{"compound": "La2W4SiGe3C2", "space_group": "I4mm", "system": "+1.6% uniaxial strain along [110]", "method": "PET-MAD-S 1.6 (machine-learned potential)", "energy relative to the unstrained cell [meV/atom]": 4.437, "uniaxial stress, positive in tension [GPa]": 5.274}
{"compound": "tetragonal CaLa2YRu", "space_group": "P4/mmm, No. 123", "system": "with the lattice vectors of SrLa2YRu", "method": "TM", "density of states within about 0.2 eV of the Fermi level [states/eV per atom]": 1.083}
{"compound": "tetragonal La5Ag", "space_group": "P4/mmm, No. 123", "system": "(110) biaxial strain, ε = +1%", "method": "r2SCAN+rVV10", "volume [Å³ per atom]": 33}
{"compound": "orthorhombic MgGeF4", "space_group": "Amm2, No. 38", "method": "PBEsol", "density [g/cm³]": 4.069, "mean distance to the nearest neighbour [Å]": 2.213, "lattice constant a [Å]": 5.308, "lattice constant b [Å]": 5.156, "lattice constant c [Å]": 5.156, "mean distance from the Mg site to its 8 nearest neighbours [Å]": 2.193}
{"compound": "cubic PbZn3S4", "space_group": "P-43m, No. 215", "method": "HISS+SOC", "calculated smallest direct gap [eV]": 2.514, "hole mass (harmonic mean over directions) [m_e]": 0.806}
{"compound": "orthorhombic SrCaZnAs2", "space_group": "Cmc21, No. 36", "system": "(100) biaxial strain, ε = +1.6%", "method": "PET-OMAD-S (machine-learned potential)", "lowest optical phonon at the zone centre (negative if imaginary) [cm⁻¹]": 75.54}
{"compound": "Mo4InGeC2", "space_group": "P-6m2", "method": "r2SCAN+SOC", "calculated band gap [eV]": 0.0}
{"compound": "InGaP2", "space_group": "P3m1", "system": "-1.5% uniaxial strain along [1-100]", "experiment": "Ga0.5In0.5P (alloy, F-43m): electron mobility 3000 cm²/(V s) (2e+15 carriers per cm³, 300 K, n-type, undoped), hole mobility 40 cm²/(V s) (1e+18 carriers per cm³, 300 K, p-type, Zn-doped)", "method": "PBEsol on HSE06 bands + SOC", "electron mobility at 300 K (mean over directions) [cm²/(V s)]": 2274, "electron mobility at 300 K (along the stress) [cm²/(V s)]": 2441, "electron mobility at 300 K (across the stress, on average) [cm²/(V s)]": 2191, "hole mobility at 300 K (mean over directions) [cm²/(V s)]": 260.5, "hole mobility at 300 K (along the stress) [cm²/(V s)]": 522.5, "hole mobility at 300 K (across the stress, on average) [cm²/(V s)]": 129.6}
{"compound": "tetragonal CaNi4AsP2", "space_group": "P4/mmm, No. 123", "method": "r2SCAN", "density of states within about 0.2 eV of the Fermi level [states/eV per atom]": 0.594}
{"compound": "orthorhombic Sr2AgGa", "space_group": "Amm2, No. 38", "method": "HSE06", "formation energy [eV per atom]": -0.3}
{"compound": "Cd2Hg2ZnTe5", "space_group": "Imm2", "method": "HSE06", "calculated smallest direct gap [eV]": 0.852}
{"compound": "trigonal Cd5ZnS4Te2", "space_group": "P3m1, No. 156", "method": "HISS", "mean electron effective mass [electron masses]": 0.17}
{"compound": "orthorhombic Ag2ZnPbS2Te2", "space_group": "Fmm2, No. 42", "method": "PBEsol", "lowest optical phonon at the zone centre (negative if imaginary) [cm⁻¹]": 32.69}
{"compound": "trigonal Al3As3Si3SeS2", "space_group": "P31m, No. 157", "method": "SCAN+rVV10", "volume [Å³ per atom]": 23}
{"compound": "rock-salt calcium telluride", "space_group": "Fm-3m, No. 225", "experiment": "volume 31.93 Å³/atom (diffraction)", "method": "LDA", "volume [Å³ per atom]": 30}
{"compound": "rhombohedral BaPdAgCd", "space_group": "R3m, No. 160", "method": "HISS+SOC", "density of states within about 0.2 eV of the Fermi level [states/eV per atom]": 0.413, "mean Fermi velocity [10⁵ m/s]": 6.655}
{"compound": "trigonal Ga2SeS", "space_group": "P3m1, No. 156", "system": "+0.5% uniaxial deformation along [1-100]", "method": "LDA", "volume [Å³ per atom]": 22}
{"compound": "trigonal Hg4STe3", "space_group": "P3m1, No. 156", "method": "r2SCAN", "formation energy [eV per atom]": -0.2}
{"compound": "Ir3Si2", "space_group": "P-3m1", "method": "MS-PBEl", "volume [Å³ per atom]": 14}
{"compound": "ThO2", "space_group": "Fm-3m", "system": "at 6 GPa", "experiment": "ThO2 (Fm-3m) at ambient pressure: density 9.86 g/cm³ (298 K); ThO2 (fluorite, Fm-3m) at ambient pressure: a = 5.6 Å (298 K)", "method": "r2SCAN", "lattice constant a [Å]": 5.550, "density [g/cm³]": 10.26, "mean distance to the nearest neighbour [Å]": 2.403, "shortest distance from Th to its first shell of neighbours [Å]": 2.403, "longest distance from Th to its first shell of neighbours [Å]": 2.403, "change in volume [%]": -2.773}
{"compound": "tetragonal LaYCu2O2Te2", "space_group": "P4mm, No. 99", "method": "PBEsol", "formation energy [eV per atom]": -1.9}
{"compound": "orthorhombic MgPbSe2", "space_group": "Pmn21, No. 31", "method": "PBEsol", "remark": "doubtful", "hole mass (harmonic mean over directions) [m_e]": 0.961}
{"compound": "C15b MgCu4Sn", "system": "+2% biaxial strain in (001), no Poisson relaxation", "method": "PET-OMAD-S (machine-learned potential)", "energy relative to the unstrained cell [meV/atom]": 7.746, "mean in-plane stress, positive in tension [GPa]": 4.164}
{"compound": "tetragonal CuNiZn2", "space_group": "P4/mmm, No. 123", "method": "r2SCAN+rVV10", "density of states within about 0.2 eV of the Fermi level [states/eV per atom]": 0.382, "mean Fermi velocity [10⁵ m/s]": 6.984}